When 1T-titanium disulfide is calculated with r2SCAN+rVV10, the atomic volume is 19.2 Å³/atom. As measured, it has a volume of 18.96 Å³/atom (diffraction).
When CdN2Si [I-42d, no. 122] (biaxially strained by +1.2% in the (001) plane) is calculated with PET-MAD-S 1.6 (machine-learned potential), the atomic volume is 11.8 Å³/atom.
When AlGa3N3P [Pm, no. 6] is calculated with PET-MAD-S 1.6 (machine-learned potential), the atomic volume is 13.0 Å³/atom.
We ran r²SCAN on Ag2BaSSe3Ti [Cm, no. 8] and found that its atomic volume is 26.5 Å³/atom.